Simulation summary

Formula & Symmetry & System & Method & Calculated VBM–CBM gap [eV] & experiment \\
\hline
MgPSe$_3$ & R$\bar{3}$ & - & DD-RSH-CAM & 3.49 & - \\
Sr2CuInO3S & P4/nmm & +1.6% biaxial strain in the (001) plane, other dimensions held & DSH & 2.77 & unstrained Sr2CuInO3S (P4/nmm): band gap = 2.29 eV (powder, diffuse reflectance) \\
KPSSe$_2$ & Immm & - & hybrid DFT (HSE06) & 2.15 & - \\
VNa$_2$KO$_4$ & I$\bar{4}$2m & - & DFT (PBEsol) & 3.85 & - \\